Computed values

According to B3LYP, the barium tantalum selenide Ba3Ta2Se9 in P21/c, No. 14 (remark: it relaxed far from the starting structure) has a computed least direct gap of 2.87 eV. In experiments on Ba3Ta2Se9 (P21/c), the band gap is 1.6 eV (monoclinic Ba3TM2Se9 type, powder, 298 K, UV-vis diffuse reflectance).
According to vdW-DF2, the Cu-Ni-Sn compound Cu2NiSn in Fm-3m, No. 225 has a formation energy of 0.17 eV/atom. In experiments on Cu2NiSn (alloy, Fm-3m), the formation enthalpy is -56.39 kJ/mol (298 K, tin solution drop calorimetry).
At the revPBE level, Na in Im-3m shows a longitudinal speed of sound of 3.28 km/s, a transverse speed of sound of 1.63 km/s and a Debye temperature of 148 K. In experiments on Na (Im-3m), the longitudinal speed of sound is 3310 m/s (293 K), the transverse speed of sound is 1620 m/s, or 1.62 km/s and the Debye temperature is 158 K (low temperature limit).
According to LDA, face-centered cubic Rh has a volume of 13.2 Å³/atom. As measured, Rh (Fm-3m) has a volume of 13.75 Å³/atom (diffraction).
At the revPBE level, inverse spinel Fe3O4 shows a spin moment of Fe of 3.45 μB. In experiments on Fe3O4 (Fd-3m), the ordered moment is 3.6 μB (single crystal, for Fe, 298 K, B (octahedral) site, possibly 1.2% Ti, room temperature uncertain).
According to revTPSS, orthorhombic YFeO3 has a lattice constant a of 5.633 Å, a lattice constant b of 7.583 Å and a lattice constant c of 5.256 Å. In experiments on it, a = 5.594, b = 7.612, c = 5.281 Å (orthorhombic perovskite, powder, 300 K, Pnma setting, XRD Rietveld refinement, on the paper's own axes).
According to vdW-DF2, monoclinic ZnAs2 has a formation energy of -0.17 eV/atom. When ZnAs2 (P21/c) is measured, the formation enthalpy is -73.61 kJ/mol (emf of a molten-salt cell).
According to RPBE, the barium ytterbium tantalum oxide Ba2YbTaO6 in Fm-3m, No. 225 has a formation energy of -2.83 eV/atom.